Calculated properties

compound; space group; case; expt.; method; remark; result
BaCu; P6_3/mmc; -; -; PBE; -; density of states within about 0.2 eV of the Fermi level 0.659 states/eV per atom
Zr2TiN3; I4/mmm; -; -; PBEsol; -; density of states within about 0.2 eV of the Fermi level 0.372 states/eV per atom
TlGaSeTe; P6_3mc; -; -; r²SCAN+rVV10; doubtful; density of states within about 0.2 eV of the Fermi level 0.067 states/eV per atom
CuAl3; R-3m; -; -; PBEsol; doubtful; "density of states within about 0.2 eV of the Fermi level 0.422 states/eV per atom; mean Fermi velocity 8.700 10⁵ m/s"
1T-CrTe2; -; -; -; rev-vdW-DF2; -; "density of states within about 0.2 eV of the Fermi level 0.508 states/eV per atom; mean Fermi velocity 5.170 10⁵ m/s; spin polarisation near the Fermi level 48.85 %; largest spin moment on one atom 2.671 μB"
Co; Fm-3m; -; Co (cubic close-packed (fcc), nanocrystalline, Fm-3m): ordered moment 1.8 μB (film, 21.6 nm, for Co, 300 K, SQUID magnetometry); PW91; -; "density of states within about 0.2 eV of the Fermi level 1.177 states/eV per atom; mean Fermi velocity 3.735 10⁵ m/s; spin polarisation near the Fermi level -73.83 %; largest spin moment on one atom 1.731 μB"
TaWSi4; -; (010) surface slab, about 8 Å thick ({001} on the underlying tetragonal axes), with As for the outermost Si; -; LDA; doubtful; density of states within about 0.2 eV of the Fermi level 0.443 states/eV per atom
Ga-I; -; -; -; MS2; -; density of states within about 0.2 eV of the Fermi level 0.217 states/eV per atom
Mo2ReS3Se3; Cm; ultrathin sheet, 2 layers; -; PBE+D3(BJ); doubtful: the cell may not be fully relaxed; density of states within about 0.2 eV of the Fermi level 0.497 states/eV per atom
(110)-oriented rock-salt LaSe surface; -; 8.5 Å film; -; PBE; -; density of states within about 0.2 eV of the Fermi level 0.698 states/eV per atom
(11-20)-oriented Si2CGe surface; P3m1; 5.2 Å film; -; PBEsol; -; density of states within about 0.2 eV of the Fermi level 0.440 states/eV per atom
vulcanite CuTe; Pmmn; ultrathin sheet, 2 layers; -; r2SCAN; -; density of states within about 0.2 eV of the Fermi level 0.354 states/eV per atom
(110)-oriented TiWSi4 surface; F222; 8.1 Å film; -; PBE; -; density of states within about 0.2 eV of the Fermi level 0.500 states/eV per atom
PtSi4; P4/nbm; -; -; BLYP; doubtful; density of states within about 0.2 eV of the Fermi level 0.283 states/eV per atom
(101)-oriented MnSi2 surface; I4/mcm; 7.2 Å film; -; PW91; doubtful; density of states within about 0.2 eV of the Fermi level 0.759 states/eV per atom
(100)-oriented NaMnP surface; P4/nmm; 11.1 Å film; -; PBE; -; "density of states within about 0.2 eV of the Fermi level 0.560 states/eV per atom; spin polarisation near the Fermi level -40.16 %; largest spin moment on one atom 2.567 μB"
(11-20)-oriented ZrTiCS surface; R3m; 6.7 Å film; -; RPBE; -; density of states within about 0.2 eV of the Fermi level 0.578 states/eV per atom
Ni; Fm-3m; -; ordered moment 0.6 μB (for Ni, reduced to saturation at 0 K); rSCAN; -; "density of states within about 0.2 eV of the Fermi level 1.244 states/eV per atom; mean Fermi velocity 3.550 10⁵ m/s; spin polarisation near the Fermi level -77.00 %; largest spin moment on one atom 0.793 μB"
(110)-oriented full-Heusler MnNi2Sb surface; -; 4.2 Å film; -; LDA; -; "density of states within about 0.2 eV of the Fermi level 0.847 states/eV per atom; spin polarisation near the Fermi level -12.39 %; largest spin moment on one atom 3.504 μB"
1H-CaAlSi; P-6m2; (11-20) surface, 6.3 Å film; -; PBEsol; -; density of states within about 0.2 eV of the Fermi level 0.563 states/eV per atom
AlCu; -; (100) surface slab, about 9 Å thick; -; r2SCAN; -; density of states within about 0.2 eV of the Fermi level 0.326 states/eV per atom
LuLaTe6; Amm2; ultrathin sheet, 1 layer; -; PBE+D3(BJ); doubtful; density of states within about 0.2 eV of the Fermi level 0.248 states/eV per atom
(11-20)-oriented NiAs-type NiTe surface; P6_3/mmc; 7.9 Å film; -; PBEsol; -; density of states within about 0.2 eV of the Fermi level 0.642 states/eV per atom
ThPd2Si2; -; (100) film, about 10 Å thick; -; r2SCAN; -; density of states within about 0.2 eV of the Fermi level 0.623 states/eV per atom
(11-20)-oriented HfTi2 surface; P-6m2; 4.7 Å film; -; PW91; -; density of states within about 0.2 eV of the Fermi level 1.822 states/eV per atom
(10-10)-oriented Ta5NbN6 surface; P-62m; 4.5 Å film; -; PBEsol; -; density of states within about 0.2 eV of the Fermi level 0.911 states/eV per atom
NbSnS4; C2/m; ultrathin sheet, 2 layers; -; PBE; -; density of states within about 0.2 eV of the Fermi level 0.429 states/eV per atom
Ta; -; (110) surface slab, about 14 Å thick, with Mo for the outermost Ta; -; LDA; -; density of states within about 0.2 eV of the Fermi level 1.164 states/eV per atom
ZrTi; P-3m1; -; -; optB86b-vdW; -; "density of states within about 0.2 eV of the Fermi level 1.044 states/eV per atom; mean Fermi velocity 2.485 10⁵ m/s"
(110)-oriented TiNbGe4 surface; F222; 6.5 Å film; -; PBEsol; -; density of states within about 0.2 eV of the Fermi level 0.520 states/eV per atom
(110)-oriented tetragonal CrB surface; -; 5.1 Å film; -; r²SCAN+rVV10; doubtful; density of states within about 0.2 eV of the Fermi level 0.689 states/eV per atom
(001)-oriented NbH surface; I4/mmm; 7.9 Å film; -; PBEsol; -; density of states within about 0.2 eV of the Fermi level 0.806 states/eV per atom